According to HSE06, Mo6CuAg (Pm-3) has a calculated Eg of 0.00 eV.

According to HSE06, ordered Cs0.5Rb0.5LiSe (P4mm) has a calculated Eg of 3.20 eV.

According to HSE06, AgCuCo2O4 (P-6m2) (on the lattice of AgCuFe2O4) has a calculated Eg of 2.13 eV.

At the HSE06 level, Ni3MnS4 (P-43m) (biaxially strained by -1.5% in the (110) plane) shows a calculated Eg of 0.00 eV.

According to HSE06, ordered Sc0.25In0.5Ga0.25N (R3m) has a calculated Eg of 2.42 eV.

According to DSH, Sr4H3F5 (P-43m) has a calculated Eg of 8.08 eV.

According to r2SCAN+SOC, ordered BaSn0.5Ge0.5 (Amm2) has a calculated Eg of 0.00 eV.

At the PBEsol level, Sn2HfSc3C2 (P3m1) shows a calculated Eg of 0.00 eV.

According to N12, HfCuPd3Zn (R3m) (on the lattice of HfMn3CuZn) has a calculated Eg of 0.00 eV.

At the HSE06 level, Sc2SbTe (P-6m2) shows a calculated Eg of 0.00 eV.

At the HSE06 level, ScNa2SbSe4 (P2/m) shows a calculated Eg of 1.81 eV.

According to SOGGA, InIrS (Pmn21) has a calculated Eg of 0.43 eV.

At the HSE06 level, L12 CdPt3 (biaxially strained by -0.8% in the (001) plane) shows a calculated Eg of 0.00 eV.

According to rVV10+SOC, CuNi5 (P4/mmm) has a calculated Eg of 0.00 eV.

According to PBEsol, Ni2ZnSb (Fm-3m) (fixed MgNi2Sb cell) has a calculated Eg of 0.00 eV.

According to HSE06, BeZnTeSe (Cc) has a calculated Eg of 3.00 eV.

At the HSE06 level, AlZnNi3Ca (P2/m) (-0.5% uniaxial deformation along [100]) shows a calculated Eg of 0.00 eV.

According to evGW0@r2SCAN, ZnAlSbTe (R3m) has a calculated Eg of 2.35 eV.

According to r²SCAN, HgZn4SSe4 (I-4m2) has a calculated Eg of 1.13 eV.

According to SCAN0, Ga2Te5 (I4/m) has a calculated Eg of 2.36 eV. Measurements on Ga2Te5 (I4/m) find a smallest direct gap of 1.36 eV (film, optical absorption corrected for scattering).

At the SCAN level, ordered Ge0.25Si0.75 (R-3) shows a calculated Eg of 0.00 eV.

According to r²SCAN, Ga3AlAs4 (Amm2) has a calculated Eg of 1.18 eV. In experiments on Ga0.75Al0.25As (alloy, F-43m), the band gap is 1.81 eV (film, 300 K, direct, reflectivity).

According to LDA, ordered Sc0.5In0.5N (C2/m) has a calculated Eg of 1.35 eV.

According to GW (G0W0 from PBE), TiGeO4 (Pmma) (m/n superlattice, m = 2, n = 2) has a calculated Eg of 4.11 eV.

At the TM level, Co3ScB2 (P6/mmm) (+2% uniaxial deformation along [11-20]) shows a calculated Eg of 0.00 eV.

At the evGW0@r2SCAN level, PbSn2Ca3S6 (C2/m) (remark: doubtful: the gap is so narrow that the bands may be crossed or inverted) shows a calculated Eg of 0.14 eV.

At the LAK level, CsScO2 (R-3m) shows a calculated Eg of 2.82 eV.

According to HSE06+D3(BJ), Mo3S3Se2Te (P3m1) (under uniaxial strain of +1.6% in the [1-100] direction, other dimensions fixed) has a calculated Eg of 0.00 eV.

According to HISS, PbN3Cl (P21/m) (+0.8% uniaxial deformation along [001]) has a calculated Eg of 4.17 eV.

According to HISS, RhNiMg4 (Cmmm) (biaxially strained by -3% in the (010) plane) has a calculated Eg of 0.00 eV.

According to HSE06, PtMoSe4 (P-6m2) has a calculated Eg of 0.00 eV.

At the HSE06 level, L12 Pd3Fe (under 10 GPa pressure) shows a calculated Eg of 0.00 eV. In the lab, Pd3Fe (Pm-3m) at ambient pressure shows a band gap of 0 eV (a metal, no gap).